Computed values

| Formula | Space group | Theory | ΔEf [eV/atom] | experiment |
|---|---|---|---|---|
| BiTeBr | Pmmn | r2SCAN+rVV10 | -0.47 | BiTeBr (P3m1): formation enthalpy = -127.2 kJ/mol (298 K, from decomposition vapour pressure data) |
| MgZn3Se4 | I-42m | HSE06 | -1.00 | - |
| HfNb2Mo | Immm | r2SCAN+rVV10 | -0.06 | - |
| Zn5Se4S | I-4 | r2SCAN+rVV10 | -0.85 | - |
| MgTc | Pm-3m | LDA | 0.70 | - |
| MgAgAs | Pnma | r2SCAN | -0.35 | - |
| CaCdSe2 | Pmn21 | r2SCAN+rVV10 | -1.34 | - |
| PrRe4Si2 | Cmmm | r2SCAN | -0.46 | - |
| LiAgGa2Te4 | I-4 | r2SCAN | -0.54 | - |
| Au2Ta4O11 | Cc | r2SCAN | -2.41 | - |
| Mg2Cu3Be | P63/mmc | r2SCAN | -0.12 | - |
| BaRhCu2 | R3m | r2SCAN | -0.12 | - |
| GaSI | Pca21 | r2SCAN+rVV10 | -0.71 | - |
| Ba3Lu2O7 | I4/mmm | r2SCAN | -3.00 | - |
| Nd5Mg | R32 | r2SCAN+rVV10 | -0.02 | - |
| Hg4ZnS5 | R3m | r2SCAN | -0.34 | - |
| Y3NiGe2 | Pnma | r2SCAN+rVV10 | -0.90 | - |
| ZnRuO4 | P2/c | r2SCAN | -1.12 | - |
| La2Ti2SiO9 | C2/m | r2SCAN | -3.52 | - |
| NaTaN2 | I-42d | r2SCAN | -1.08 | - |
| LaTe3 | Cmcm | r2SCAN+D4 | -1.25 | - |
| LuZn3As3 | P63/mmc | HSE06 | -0.63 | - |
| Sb3SiSe6 | R3 | rev-vdW-DF2 | -0.12 | - |
| Sc8C4N | R-3m | r2SCAN | -0.80 | - |